| compound | space group | case | functional | result | measured |
|---|---|---|---|---|---|
| intermetallic Ni$_{7}$PdAl$_{2}$ | P4/m, no. 83 | neutral V$_{Al}$ center | r²SCAN | change in net magnetic moment per vacancy 1.56 μB | - |
| FeAsO4 | C2221 | - | r²SCAN | E$_{form}$ -1.4 eV/atom | FeAsO4 (P21/c): formation enthalpy = -899 kJ/mol, or -1.553 eV/atom (298.15 K, calorimetry) |